Q: What does DFT-r2SCAN give for Ti2Au3N (space group P-3m1)?
A: The ΔEf is -0.86 eV per atom.

Task: estimate the PBE0 result for Ba3Te2O7 (space group C2/c).
Answer: ΔEf -2.03 eV per atom

Q: What does r²SCAN+rVV10 give for La2SbS (space group R-3m)?
A: The ΔEf is -1.95 eV per atom.

Q: What does DFT-r2SCAN give for Hf4Zr8C8S5 (space group P-6m2)?
A: The ΔEf is -1.28 eV per atom.

Q: What does DFT-r2SCAN give for Sn3Zr3Li2N (space group P63/mcm)?
A: The ΔEf is -0.81 eV per atom.

Task: estimate the DFT-r2SCAN result for MoPt2-type Pt2V.
Answer: ΔEf -0.62 eV per atom
In the lab, Pt2V (Immm) shows a formation enthalpy of -111.6 kJ/mol, or -0.3856 eV/atom (direct synthesis calorimetry at 1473 K).

Q: What does DFT (LDA) give for Rh6SrSbAs3 (space group P-6m2)?
A: The ΔEf is -0.62 eV per atom.

Q: What does DFT-r2SCAN give for Ti3Zn4Ge3O16 (space group P-1)?
A: The ΔEf is -2.24 eV per atom.